InAl3Ga2N6 [P1, triclinic] by r²SCAN => volume 11.5 Å³ per atom
calcite-type InBO3 [R-3c] by GGA-PBE => volume 10.9 Å³ per atom; vs measured: volume 10.36 Å³/atom (296 K, diffraction)
zincblende TaC by r²SCAN => volume 13.9 Å³ per atom; vs measured: TaC (Fm-3m): volume 11.04 Å³/atom (diffraction)
ordered AlAs0.5Sb0.5 [P3m1, trigonal] by GGA-PBEsol => volume 25.9 Å³ per atom
ZrWN2 [P-6, hexagonal] by PET-MAD-S 1.6 (machine-learned potential) => volume 11.8 Å³ per atom
CdGaAlTe4 [C2] by SevenNet-0 (machine-learned potential) => volume 33.5 Å³ per atom
ordered NiSi0.5Ge0.5 [Pmc2_1, orthorhombic] by GGA-PBE => volume 13.0 Å³ per atom
ZrSiGeO6 [P2] by GGA-PBE => volume 18.7 Å³ per atom
cubic BaTiO3 by rigid-ion Morse (force field) => volume 12.8 Å³ per atom; vs measured: volume 12.89 Å³/atom (diffraction)
ordered InP0.5Sb0.5 [P3m1, trigonal] by optB88-vdW => volume 31.7 Å³ per atom
Ir2P [Fm-3m] by PET-OMat-S (machine-learned potential) => volume 14.6 Å³ per atom; vs measured: volume 14.19 Å³/atom (diffraction)
B2 NiAl [Pm-3m, cubic] by GGA-PBE => volume 12.1 Å³ per atom; vs measured: volume 11.96 Å³/atom (diffraction)
Hf3ZrNb4N8 [P-6m2, hexagonal] by r²SCAN => volume 11.2 Å³ per atom
AsI3 [R-3, rhombohedral] by PET-OMat-S+D3(BJ) (machine-learned potential) => volume 36.4 Å³ per atom; vs measured: volume 40.19 Å³/atom (diffraction)
ilmenite-type MgGeO3 by revPBE+D3 => volume 10.0 Å³ per atom; vs measured: volume 9.67 Å³/atom (diffraction)
Ag2CO3 [P21/m] by SevenNet-l3i5+D3(BJ) (machine-learned potential) => volume 12.6 Å³ per atom; vs measured: volume 12.57 Å³/atom (diffraction)